Simulation summary

Task: estimate the r2SCAN meta-GGA result for the (101̄0) hexagonal caesium magnesium bromide surface in P6₃/mmc, No. 194 (thickness t = 6.5 Å).
Answer: electron affinity 0.95 eV

Task: estimate the HSE06 hybrid DFT result for hexagonal LuPtSn in P6̄2m, No. 189.
Answer: density of states within about 0.2 eV of the Fermi level 0.256 states/eV per atom

Q: What does r2SCAN meta-GGA give for the neutral point defect V_{As} (site 4 of 5) in rhombohedral In₄Ga₃P₂As₅ in R3m, No. 160 (42 atoms/cell) (remark: doubtful: the moment doesn't fit the electron count, so bands are partly filled on this k-mesh)?
A: The net spin moment of the cell is 0.875 μB and the largest spin moment on one atom is 0.091 μB.

Q: What does r2SCAN+rVV10+SOC give for the point defect Ta_{Mo} (site 1 of 2) in triclinic Hg₂Mo₂O₇ in P1̄, No. 2 (site fraction 1/8) (remark: doubtful: it includes the strain energy of another functional's geometry)?
A: The substitution energy is -1.12 eV.

Task: estimate the DFT (PBEsol) result for V substituting for Hf in GeHfO3 in R3m (1 in 9).
Answer: net spin moment of the cell 1 μB and largest spin moment on one atom 0.783 μB

Q: What does GAM give for the (101̄0) rhombohedral Zr₆RuIn surface in R3̄, No. 148 (thickness t = 7.0 Å) (remark: doubtful: it includes the strain energy of another functional's geometry)?
A: The surface energy is 1.85 J/m².

Task: estimate the DFT-LDA result for the neutral point defect Cu_{Au} in monoclinic Au₄Cu₃In in C2/m, No. 12 (32-atom cell, chemical potentials of the pure elements) (remark: doubtful: it includes the strain energy of another functional's geometry).
Answer: defect formation energy 0.57 eV

Task: estimate the r2SCAN meta-GGA result for the (101̄0) rhombohedral W₆Ag surface in R3̄, No. 148 (thickness t = 6.9 Å).
Answer: density of states within about 0.2 eV of the Fermi level 0.766 states/eV per atom

Task: estimate the sX-LDA result for the (100) tetragonal InAl₂P₂Sb surface in I4̄m2, No. 119 (thickness t = 6.2 Å).
Answer: theoretical smallest direct gap 0.716 eV

Task: estimate the rev-vdW-DF2 result for orthorhombic Ta₉Zn₂Pd₂₅ in Immm, No. 71 (middle pair).
Answer: density of states within about 0.4 eV of the Fermi level 0.442 states/eV per atom

Task: estimate the r2SCAN meta-GGA result for the point defect Fe_{Mn} in cubic LiCu₃MnSe₄ in P4̄3m, No. 215 (site fraction 1/4).
Answer: substitution energy 0.58 eV

Task: estimate the optB86b-vdW result for orthorhombic TiRu₂Ni₂Al₃ in Amm2, No. 38 (remark: doubtful: it includes the strain energy of another functional's geometry).
Answer: energy of formation -0.68 eV per atom

Q: What does DFT (PBEsol) give for the neutral point defect Al_{La} (next to 4 Ag, 1 Al and 9 La) in tetragonal La₄AgAl in P4/mmm, No. 123 (24-atom cell, chemical potentials of the pure elements)?
A: The defect formation energy is -0.15 eV.

Q: What does r2SCAN meta-GGA give for a neutral O interstitial in MnO2 in Pnnm (24-atom cell)?
A: The density of states within about 0.4 eV of the Fermi level is 0.063 states/eV per atom, the net spin moment of the cell is 0.000 μB and the largest spin moment on one atom is 2.690 μB.

Q: What does HSE12s give for orthorhombic CsK₂Au₂ in Cmc2₁, No. 36?
A: The theoretical band gap is 0.00 eV.

Q: What does HSE03 give for hexagonal MgCdCu₃Si in P6₃mc, No. 186 (remark: doubtful)?
A: The density of states within about 0.4 eV of the Fermi level is 0.190 states/eV per atom.

Task: estimate the DFT (PBEsol) result for monoclinic ordered Bi₂S₂.₅Se₀.₅ in C2/m, No. 12.
Answer: elastic Debye temperature 174.9 K

Task: estimate the HSE06 hybrid DFT result for a (001) film of In₆GaBi₂ (~8 Å thick, indexed on the ordered crystal's axes, outermost In replaced by Mg).
Answer: theoretical band gap 0.00 eV

Q: What does HISS+SOC give for the (101) tetragonal Sc₃Ir₂Sn surface in P4/mmm, No. 123 (thickness t = 9.0 Å) (remark: doubtful: it includes the strain energy of another functional's geometry)?
A: The surface energy is 1.77 J/m².

Task: estimate the B3LYP result for LiCuIn2S4 in I-4.
Answer: theoretical widest gap near the Fermi level 2.295 eV and theoretical gap between filled and empty levels 2.295 eV

Task: estimate the SCAN+rVV10 result for La substituting for Y in MgYSc2Zn4 in R-3m (25% La).
Answer: density of states within about 0.4 eV of the Fermi level 0.589 states/eV per atom

Task: estimate the DFT (PBEsol) result for monoclinic MgCdZn₄S₆ in Cm, No. 8.
Answer: static permittivity 8.6

Q: What does HSE06 hybrid DFT give for P substituting for N in Ga4NAs2Sb in I-4 (1 in 4)?
A: The theoretical widest gap near the Fermi level is 0.373 eV and the theoretical gap between filled and empty levels is 0.373 eV.

Task: estimate the BEEF-vdW result for the neutral point defect V_{Zn} (12-fold site) in monoclinic Au₂Zn₂Al in P2/c, No. 13 (30-atom cell, chemical potentials of the pure elements) (remark: doubtful).
Answer: defect formation energy 0.59 eV

Task: estimate the HSE06 hybrid DFT result for rhombohedral Ba₂BiSbO₆ in R3̄, No. 148.
Answer: volume 15.6 Å³ per atom
In the lab, it shows a volume of 15.66 Å³/atom (diffraction).

Q: What does r2SCAN meta-GGA give for the (110) surface of HfSeTe in F-43m (11.0 Å film)?
A: The surface energy is 0.41 J/m².

Q: What does SOGGA give for the neutral point defect V_{Sn} in trigonal Au₃In₄Sn₂ in P3̄m1, No. 164 (36 atoms/cell)?
A: The density of states within about 0.4 eV of the Fermi level is 0.380 states/eV per atom.

Task: estimate the rMS-RPBEl result for the (101̄1) AlB2-type magnesium diboride surface (thickness t = 6.3 Å) (remark: doubtful: it includes the strain energy of another functional's geometry).
Answer: surface energy 1.89 J/m²

Q: What does r2SCAN+SOC give for the (112̄0) trigonal CsYCdBr₆ surface in P312, No. 149 (thickness t = 14.3 Å) (remark: doubtful: it includes the strain energy of another functional's geometry)?
A: The surface energy is 0.17 J/m².

Q: What does rMS-RPBEl give for the point defect Ag_{Au} in tetragonal BaMgAu₂Ga in I4̄m2, No. 119 (site fraction 1/10)?
A: The density of states within about 0.4 eV of the Fermi level is 0.522 states/eV per atom.

Q: What does r2SCAN meta-GGA give for the neutral point defect V_{O} (site 2 of 3) in triclinic Sr₃OsO₆ in P1̄, No. 2 (30 atoms/cell)?
A: The mean outward shift of the defect site's first shell of neighbours is 0.340 Å and the largest shift of a host atom is 1.283 Å.

Task: estimate the DFT (PBEsol) result for the (110) orthorhombic Fe₅CoPt₄ surface in Pmmm, No. 47 (thickness t = 6.5 Å).
Answer: surface energy 2.15 J/m²